tetragonal VMo2 [I4/mmm, #139] by LDA → atomic volume 14.2 A^3/atom
high-pressure clinoenstatite (MgSiO3) [C2/c, #15], -1% isotropic strain within the (100) plane by PBEsol → atomic volume 10.0 A^3/atom; vs observed: unstrained MgSiO3 (Pbca): volume 10.39 Å³/atom (diffraction)
tetragonal Mn5CoZn4 [P4/mmm, #123] by PBEsol → atomic volume 12.5 A^3/atom
SiSe [Imma] by rev-vdW-DF2 → atomic volume 26.4 A^3/atom
BeZnTe2 [Pm], Pm order with 58% unlike pairs by r²SCAN → atomic volume 25.5 A^3/atom
tetragonal BaBi2N2 [I4/mmm, #139] by PET-MAD-S 1.6 (machine-learned potential) → atomic volume 23.1 A^3/atom
γ-Mg2GeO4 by HSE06 → atomic volume 10.0 A^3/atom; vs observed: volume 10.01 Å³/atom (diffraction)
tetragonal MgMoO4 [I41/a, #88] by PET-MAD-S 1.6 (machine-learned potential) → atomic volume 10.9 A^3/atom; vs observed: MgMoO4 (C2/m): volume 13.23 Å³/atom (293 K, diffraction)
orthorhombic NiAgCu6 [Pmm2, #25], -1% isotropic strain within the (010) plane by MACE-MPA-0 (machine-learned potential) → atomic volume 12.5 A^3/atom
orthorhombic ZnTaNbSb3 [I212121, #24] by r²SCAN → atomic volume 20.2 A^3/atom
CuAl2O4 [P-42m] by MACE-MPA-0 (machine-learned potential) → atomic volume 12.1 A^3/atom; vs observed: CuAl2O4 (Fd-3m): volume 9.33 Å³/atom (diffraction)
tetragonal Pt3AuZn4 [P4/mmm, #123], under uniaxial strain of +0.5% in the [100] direction by PBEsol → atomic volume 14.4 A^3/atom
cubic VRe [Pm-3m, #221] by revTPSS → atomic volume 13.6 A^3/atom
L12 Fe3Pt [Pm-3m, #221], +1% isotropic strain within the (111) plane by MACE-MPA-0 (machine-learned potential) → atomic volume 13.2 A^3/atom; vs observed: unstrained Fe3Pt (Pm-3m): volume 12.97 Å³/atom (diffraction)
monoclinic Sn2Ge2SeSTe2 [Pm, #6] by PET-OMat-S (machine-learned potential) → atomic volume 27.9 A^3/atom
tetragonal CsRb2ReO4 [P-421m, #113] by SevenNet-0 (machine-learned potential) → atomic volume 24.2 A^3/atom